compound	symmetry	system	theory	remark	result	experiment
tetragonal SiZrO4	P-4m2, no. 115	pressurized to 3 GPa	DFT-PBEsol	-	cell volume per atom 10 A^3/atom	SiZrO4 (I41/amd) at ambient pressure: volume 10.93 Å³/atom (diffraction)
rhombohedral Zn3Mg2S4Se	R3m, no. 160	-	PET-OMAD-S (machine-learned potential)	-	K0 64 GPa	-
Rb2LiRhCl6	P-3m1	-	DFT-PBEsol	-	formation enthalpy -1.5 eV/atom	-
cubic ZrHfCaSrO6	F-43m, no. 216	-	DFT-PBEsol	doubtful	harmonic average of the effective mass of holes over crystal directions 1.234 mₑ	-